Computed values

| Crystal | Space group | System | Theory | Remark | Theoretical band gap [eV] | experiment |
|---|---|---|---|---|---|---|
| Li₂TaNbO₄ | #164 | 2/2 superlattice | PBE0-1/3 | doubtful: the cell may not be fully relaxed | 3.42 | - |
| Ti₄V | #87 | - | MGGAC | - | 0.00 | - |
| Hg2SnGeP4 | I-4 | - | r²SCAN50 | - | 2.68 | - |
| MgCdZn2Se4 | Pmm2 | - | HSE06 | - | 2.28 | - |
| ordered Ta₀.₅Nb₀.₅B₂ | #191 | 2/2 superlattice | HSE06 | - | 0.00 | - |
| 3R beta-CuCNS | - | - | HSE06 | - | 3.53 | band gap 3.6 eV (beta, hexagonal (rhombohedral), powder, UV-visible absorption) |
| TiSeHBr | #160 | - | TM | - | 1.20 | - |
| OsAl₂ | #62 | - | r2SCAN | - | 0.00 | - |
| Na4SiGeO6 | Cm | 1 + 1 superlattice | HSE06 | - | 5.18 | - |
| KNN (KNaNb₂O₆) | #123 | 1/1 superlattice | GW (G0W0@HSE06) | - | 3.11 | - |
| ordered Mo₀.₅W₀.₅N₂ | #187 | 1/1 superlattice | PBEsol+DMFT | - | 1.21 | - |
| Hf₂Ti₃Rh | #166 | - | r2SCAN | - | 0.00 | - |